DFT results

Cu [Fm-3m], -2.4% biaxial strain in the (001) plane
functional: r2SCAN meta-GGA
room-temperature resistivity: 1.7 micro-ohm cm
measured: unstrained Cu (fcc, Fm-3m): resistivity = 1.68 μΩ cm (273 K)

Pd [Fm-3m], +2.4% uniaxial strain along [001], other dimensions held
functional: GGA-PBEsol
room-temperature resistivity: 9.2 micro-ohm cm
measured: unstrained Pd (Fm-3m): resistivity = 11 μΩ cm (bulk)

YP [Fm-3m]
functional: r2SCAN meta-GGA
remark: doubtful
room-temperature resistivity: 33.8 micro-ohm cm

AuIn2 [Fm-3m], +1% uniaxial strain along [001]
functional: r2SCAN meta-GGA
room-temperature resistivity: 8.0 micro-ohm cm
measured: unstrained AuIn2 (Fm-3m): resistivity = 8 μΩ cm (295 K, quoted from Jan et al.)

MoVN2 [P-6m2], on the lattice of NbVN2
functional: r2SCAN meta-GGA
room-temperature resistivity: 20.6 micro-ohm cm

hcp Re, at 7.5 GPa
functional: r2SCAN meta-GGA
room-temperature resistivity: 13.3 micro-ohm cm
measured: Re (hcp, P63/mmc) at ambient pressure: resistivity = 19.3 μΩ cm (293 K)

HfRh3 [Pm-3m], -3.6% biaxial strain in the (001) plane
functional: GGA-PBEsol
room-temperature resistivity: 10.5 micro-ohm cm

Ta3Mo [P4/mmm]
functional: r2SCAN meta-GGA
room-temperature resistivity: 13.1 micro-ohm cm

fluorite-type LaH2 [Fm-3m], -1% biaxial strain in the (001) plane
functional: GGA-PBEsol
room-temperature resistivity: 16.1 micro-ohm cm
measured: unstrained LaH2 (Fm-3m): resistivity = 30 μΩ cm (295 K)

L12 PtCu3, +2.4% uniaxial strain along [001], other dimensions held
functional: GGA-PBEsol
remark: doubtful
room-temperature resistivity: 3.8 micro-ohm cm
measured: unstrained PtCu3 (Pm-3m): resistivity = 2.7 μΩ cm (298 K, ordered, phonon part only)

B2 MgY [Pm-3m]
functional: GGA-PBEsol
room-temperature resistivity: 47.3 micro-ohm cm

TiMo3Al2C2 [P3m1]
functional: GGA-PBEsol
room-temperature resistivity: 19.5 micro-ohm cm

alpha-Ti [P63/mmc], -3.6% biaxial strain in the (0001) plane
functional: r2SCAN meta-GGA
room-temperature resistivity: 44.9 micro-ohm cm
measured: unstrained Ti (hcp, P63/mmc): resistivity = 43 μΩ cm (273 K)

WIr2Al [P4/mmm]
functional: GGA-PBEsol
room-temperature resistivity: 5.8 micro-ohm cm

Al [Fm-3m], -0.5% uniaxial strain along [110]
functional: GGA-PBEsol
room-temperature resistivity: 2.3 micro-ohm cm
measured: unstrained Al (Fm-3m): resistivity = 2.8 μΩ cm (bulk value)

hexagonal close-packed Y, -0.75% biaxial strain in the (11-20) plane
functional: r2SCAN meta-GGA
room-temperature resistivity: 59.2 micro-ohm cm
measured: unstrained Y (P63/mmc): resistivity = 59.6 μΩ cm (polycrystal, 295 K, handbook value)